| crystal | space group | system | method | result | experiment |
|---|---|---|---|---|---|
| HgS3Te | R3c, no. 161 | - | r²SCAN | mass that the first step takes up as O2 13.2 % | - |
| PbS2 (0001) | P-3m1, no. 164 | - | r2SCAN+rVV10 | surface energy 0.16 J/m2 | - |
| MgRu2Te5 | Cmc21, no. 36 | - | r2SCAN+rVV10 | density 7.62 g/cm³; energy above competing phases 57 meV/atom; cohesive energy 3.98 eV/atom; states at Fermi level 0.04 per eV per atom | - |
| AuF7Ru | C2/m, no. 12 | - | r2SCAN+rVV10 | density 5.05 g/cm³; energy above competing phases 29 meV/atom; cohesive energy 3.47 eV/atom | - |
| CdFr4Po4Sr | I222, no. 23 | - | HSE | calculated least direct gap 1.99 eV | - |
| La2Ni5Sc3 | P63/mmc, no. 194 | - | r²SCAN | formation energy -0.23 eV/atom | - |
| HfS6Se6Th2Zr3 | P-1, no. 2 | - | HSE | calculated least direct gap 1.03 eV; calculated band gap with spin-orbit coupling 0.99 eV | - |
| Ge3Se7 | P1, no. 1 | - | r2SCAN+rVV10 | net magnetic moment 0.00 μB/atom | - |
| SrFe2As2 | I4/mmm | - | r²SCAN | volume 20.0 Å³/atom | volume 19.04 Å³/atom (diffraction) |
| Mn2O6UZn | R3, no. 146 | - | r2SCAN+U+rVV10 | largest atomic moment 4.11 μB; magnetisation 0.00 T; lead of parallel spins over the best other order -27 meV per magnetic atom | - |
| Ni2O5Si | P-1, no. 2 | - | r2SCAN+U | formation energy -1.69 eV/atom | - |
| FeMn4W | Cmmm, no. 65 | - | r²SCAN | volume 13.6 Å³/atom | - |
| La3AuO6 | P-1 | no spin | r²SCAN | formation energy -2.89 eV/atom | - |
| Mo2Si | I4/mcm | - | PBEsol+DMFT at 600 K with a fixed double counting, paramagnetic | paramagnet's gap by DMFT 0.0 eV; mass enhancement by DMFT 1.13; electronic heat capacity coefficient γ by DMFT, per formula unit 6.0 mJ/(mol K²); largest instantaneous local moment along one axis by DMFT 1.77 μB; paramagnet's largest lasting local moment along one axis by DMFT 0.09 μB | - |
| Ga2TiS5 | Pm | - | r2SCAN+rVV10 | density 3.51 g/cm³; energy above competing phases 20 meV/atom; cohesive energy 4.35 eV/atom; states at Fermi level 0.06 per eV per atom | - |
| Mn2SiTe4 | I-4, no. 82 | - | HSE | calculated band gap 1.52 eV | - |